Calculated properties

Q: What does SevenNet-0 (machine-learned potential) give for Au₃PSe₄ in I4̄2m, no. 121 (remark: without LO-TO splitting)?
A: The maximum zone-center phonon frequency (no LO-TO splitting) is 267 cm-1.

Task: estimate the MACE-MPA-0 (machine-learned potential) result for TlRb₂SbO₄ in Imm2, no. 44.
Answer: atomic volume 24.0 A^3/atom

Q: What does DFT (r2SCAN) give for Ga₂In₄As₃Sb₃ in P3m1, no. 156?
A: The a is 4.383 angstrom, the length of lattice vector c is 21.57 angstrom, the density ρ is 5.501 g/cm³, the average nearest-neighbor distance ⟨dNN⟩ is 2.642 angstrom, the smallest first-neighbour distance of arsenic is 2.470 angstrom and the distance from arsenic to the furthest atom in its first coordination sphere is 2.673 angstrom.

Q: What does DFT (PBEsol) give for Au₄Ru₄Mo₃Ta in Imm2, no. 44?
A: The formation energy is 0.13 eV atom⁻¹.

Q: What does GFN1-xTB (tight binding) give for AlGa₃As₃Sb in Amm2, no. 38?
A: The bulk elastic modulus is 58 GPa.

Task: estimate the hybrid DFT (HSE06) result for Li₄KCsAsP in Pmm2, no. 25 (same cell size and shape as CsRbLi₄AsP).
Answer: lowest Γ-point phonon frequency excluding acoustic modes (imaginary reported as negative) 47.00 cm-1

Task: estimate the hybrid DFT (HSE06) result for Ga₂NiFe₅ in I4/mmm, no. 139.
Answer: atomic volume 12.9 A^3/atom

Task: estimate the BEEF-vdW result for Au₂Pd₃Ti in Cmmm, no. 65.
Answer: formation energy -0.40 eV atom⁻¹

Q: What does MACE-MPA-0 (machine-learned potential) give for W₆MoTa in P4/mmm, no. 123 (remark: without LO-TO splitting)?
A: The maximum zone-center phonon frequency (no LO-TO splitting) is 221 cm-1.

Task: estimate the GW (G₀W₀@r2SCAN) result for Bi₃GaAl₂Rb₃H₃ in R3, no. 146 (ε_[11̄00] = +1%, uniaxial).
Answer: calculated minimum direct band gap 0.968 eV

Task: estimate the DFT (r2SCAN) result for MgCu2Ga in P4/mmm (+2.4% shear strain between [100] and [001]).
Answer: density of states N(E) averaged over approximately EF ± 0.2 eV 0.256 states/eV per atom, ⟨vF⟩ 11.12 10⁵ m/s, strain-induced change in total energy 1.607 meV per atom and tangential stress 1.557 GPa

Task: estimate the DFT (r2SCAN) result for TlTaF6 in Fm-3m (remark: doubtful: two programs disagree under PBEsol).
Answer: CBM effective mass 3.60 m_e

Q: What does SevenNet-l3i5 (machine-learned potential) give for NaLaOS in P4/nmm, no. 129 (remark: without LO-TO splitting)?
A: The maximum zone-center phonon frequency (no LO-TO splitting) is 470 cm-1.

Q: What does DFT (PBEsol) give for YAlF6 in Fm-3m (-1.5% biaxial strain in the (001) plane)?
A: The atomic volume is 15.3 A^3/atom.

Task: estimate the PET-OMat-S+D3(BJ) (machine-learned potential) result for TiNiGe in Pnma (-1.5% biaxial strain in the (001) plane).
Answer: lowest Γ-point phonon frequency excluding acoustic modes (imaginary reported as negative) 101.6 cm-1

Q: What does r2SCAN+SOC give for GaB4N4Sb in Imm2?
A: The atomic volume is 9.3 A^3/atom.

Q: What does hybrid DFT (HSE06) give for CrY₂N in R3̄m, no. 166 ((0001) in-plane biaxial strain of +1.5%)?
A: The total magnetic moment per atom is 0.82 μ_B/atom.

Q: What does vdW-DF3-opt2 give for SnCaAgNaS₄ in I4̄, no. 82?
A: The CBM effective mass is 0.34 m_e.

Q: What does SCAN give for Sr4NiPtCu2P4 in Imm2 (remark: doubtful: it includes the strain energy of another functional's geometry)?
A: The ΔE_mix vs. P6̄m2 Sr₂NiCuP₂ and P6̄m2 Sr₂PtCuP₂ is -4.775 meV per atom.

Q: What does DFT (r2SCAN) give for O3-sodium cobalt oxide?
A: The highest phonon frequency at q = 0 for the cell used in the calculation is 599.6 cm-1.

Q: What does r2SCAN+D4 give for BiAlO₃ in C2/m, no. 12 ((001) in-plane biaxial strain of +2%)?
A: The atomic volume is 12.3 A^3/atom.

Q: What does SOGGA give for BiCdNa in F4̄3m, no. 216?
A: The formation energy is -0.15 eV atom⁻¹.

Task: estimate the MACE-MPA-0 (machine-learned potential) result for Al₃CuNi₂ in P3̄m1, no. 164 (same cell size and shape as Pd₂CuAl₃).
Answer: lowest Γ-point phonon frequency excluding acoustic modes (imaginary reported as negative) 47.99 cm-1

Task: estimate the PET-MAD-S 1.6 (machine-learned potential) result for AlZnRh₂ in P4/mmm, no. 123.
Answer: atomic volume 13.3 A^3/atom

Q: What does DFT (r2SCAN) give for VAlCa₂O₆ in Fm3̄m, no. 225?
A: The formation energy is -3.15 eV atom⁻¹.

Q: What does SG4 give for Al₂GeS in I4̄2d, no. 122?
A: The atomic volume is 21.6 A^3/atom.

In the lab, unstrained AgAlTe2 (I-42d) shows a volume of 29.31 Å³/atom (diffraction).
Q: What does SCAN+rVV10 give for silver aluminum telluride in Pmn2₁, no. 31 ((100) in-plane biaxial strain of -0.8%)?
A: The atomic volume is 29.9 A^3/atom.

In the lab, RhTiAs (Pnma) shows a volume of 14.88 Å³/atom (diffraction).
Q: What does MS-PBEl give for RhTiAs in P6̄2m, no. 189?
A: The atomic volume is 15.0 A^3/atom.

Q: What does hybrid DFT (HSE06) give for CdMg₃S₄ in R3̄m, no. 166?
A: The calculated minimum direct band gap is 3.283 eV.

Q: What does DFT (PBEsol) give for PbSnCd₂Ge₂P₂As₂ in P1, no. 1 (+1.6% equibiaxial strain in (100), other strain components zero) (remark: without LO-TO splitting)?
A: The maximum zone-center phonon frequency (no LO-TO splitting) is 308 cm-1.

Q: What does WC give for PbCuAgGeS3Se in P1 (remark: doubtful: it includes the strain energy of another functional's geometry)?
A: The formation energy is -0.31 eV atom⁻¹.

Task: estimate the DFT (LDA) result for AgCu in P3̄m1, no. 164.
Answer: density of states N(E) averaged over approximately EF ± 0.2 eV 0.302 states/eV per atom